LiLa2RuO6 (space group P21/c), -1.2% biaxial strain in the (001) plane; SevenNet-l3i5 (machine-learned potential); cell volume per atom: 13 A^3/atom [experiment: unstrained LiLa2RuO6 (P21/c): volume = 12.20 Å³/atom (diffraction)]
intermetallic Sc4IrCo (space group P4/mmm); MACE-MPA-0 (machine-learned potential); cell volume per atom: 20 A^3/atom
ordered InP0.875As0.125 (space group Fmm2); MACE-MPA-0+D3(BJ) (machine-learned potential); cell volume per atom: 26 A^3/atom
S (elemental sulfur) (space group P21/c), at a pressure of 8 GPa; r²SCAN+D3(BJ); cell volume per atom: 19 A^3/atom [experiment: S (P21/c) at ambient pressure: volume = 24.41 Å³/atom (diffraction)]
intermetallic TaNi7 (space group Fm-3m), -3% axial strain in the [110] direction; r2SCAN (remark: doubtful); cell volume per atom: 11 A^3/atom
bcc argon (space group Im-3m); PET-OMat-S+D3(BJ) (machine-learned potential); cell volume per atom: 40 A^3/atom
Hf4Al3 (space group P6/mmm), +3% biaxial strain in the (0001) plane; PET-OMat-S (machine-learned potential); cell volume per atom: 20 A^3/atom
Au5Pd2Zn (space group I4/mmm); MACE-MPA-0 (machine-learned potential); cell volume per atom: 17 A^3/atom
Mo4AlGeC2 (space group P-6m2); HSE06; cell volume per atom: 13 A^3/atom
intermetallic PdNiSn4 (space group P4/mmm), +0.75% axial strain in the [001] direction; r2SCAN; cell volume per atom: 21 A^3/atom
intermetallic Pt2Al (space group Pmma), (100) biaxial strain, ε = -2%; MEAM (force field); cell volume per atom: 14 A^3/atom
calcium titanium bromide (CaTiBr5) (space group C2/c); HSE06; cell volume per atom: 32 A^3/atom